How well do first-principles methods describe PrRuSi (P4/nmm)?

Volume
- calculated, PBEsol: 19.42 Å³/atom
- calculated, r2SCAN: 20.98 Å³/atom
- calculated, SevenNet-0 (machine-learned potential): 21.1 Å³/atom
- calculated, PBE: 21.13 Å³/atom
- calculated, PET-OMat-S (machine-learned potential): 21.03 Å³/atom
- lab: 20.15 Å³/atom (diffraction)

Lattice constant a
- calculated, PBEsol: 4.164 Å
- lab: 4.192 Å (diffraction)

Lattice constant c
- calculated, PBEsol: 6.709 Å
- lab: 6.88 Å (diffraction)